DFT results

BaFe2SnO6 (P4/mmm) by r2SCAN+SOC -> largest spin moment on one atom 3.402 μB, largest orbital moment on one atom, in size 0.019 μB
MnFe3Si4 (R3) by DFT (PBEsol) (remark: doubtful: the smearing may have much effect on the result) -> largest spin moment on one atom 0.516 μB
ordered FeIn0.5Ga1.5Se4 (C2), spins ferromagnetic by HSEsol -> largest spin moment on one atom 3.480 μB
Y2MnZrS6 (R3), +1.6% biaxial strain in the (10-10) plane, other dimensions held by r2SCAN meta-GGA -> largest spin moment on one atom 4.443 μB, energy relative to the unstrained cell 5.439 meV/atom, mean in-plane stress, positive in tension 2.364 GPa
F6MnSr (P312), on the lattice of CaMnF6 by SCAN -> largest spin moment on one atom 2.694 μB
F6In2MnZn (Fm-3m) by HSEsol -> largest spin moment on one atom 4.440 μB
nickel monoxide (NiO) (R3m) by PBEsol+SOC -> largest spin moment on one atom 1.395 μB, largest orbital moment on one atom, in size 0.114 μB [experiment: NiO (Fm-3m): ordered moment 2 μB (for Ni, bulk)]
Br6Cs2KV (Fm-3m), spins ferromagnetic by sX-LDA -> largest spin moment on one atom 2.084 μB
manganese(II) dicyanamide (MnC4N6) (P42/mnm) by SCAN+rVV10 (remark: not the ground state) -> largest spin moment on one atom 4.472 μB [experiment: MnC4N6 (Pnnm): ordered moment 4.61 μB (for Mn, neutron powder diffraction)]
Ba6Ni5O15 (R32), +2% biaxial strain in the (10-10) plane by AK13 -> largest spin moment on one atom 1.607 μB
neptunium(IV) bromide (NpBr4) (I41/amd), +2.25% biaxial strain in the (100) plane by optB86b-vdW+U+SOC -> largest spin moment on one atom 2.279 μB, largest orbital moment on one atom, in size 0.090 μB
Bi5O12V2 (C2/m), spins alternating (110) planes by r2SCAN meta-GGA -> largest spin moment on one atom 0.899 μB, energy relative to the ferromagnetic start -37.64 meV per V atom
AgCr3O8 (C2/m) by r2SCAN meta-GGA -> largest spin moment on one atom 2.631 μB, median energy of the optical transitions 3.347 eV
Rb2CuCrCl6 (P-3m1), spins up-up-down by HSE06 hybrid DFT -> largest spin moment on one atom 2.738 μB, energy relative to the parallel start 0.467 meV per Cr atom
F6GeK2Mn (R-3), -2% biaxial strain in the (0001) plane by HSE06 hybrid DFT -> largest spin moment on one atom 4.629 μB, energy relative to the unstrained cell 4.064 meV/atom, mean in-plane stress, positive in tension -1.870 GPa
CrLi2O4Rb (I-42m), spins ferromagnetic by v2-sregTM -> largest spin moment on one atom 0.888 μB